Calculated properties

Q: What does bond-order (force field) give for wurtzite gallium arsenide (space group P6_3mc, no. 186) (-1.5% [11-20] uniaxial strain)?
A: The mean atomic volume is 22.6 A^3/atom.
Experiment gives unstrained GaAs (F-43m) a volume of 22.59 Å³/atom (diffraction).

Task: estimate the LDA result for ordered Ga0.75Al0.25As (space group Cm, no. 8).
Answer: mean atomic volume 22.3 A^3/atom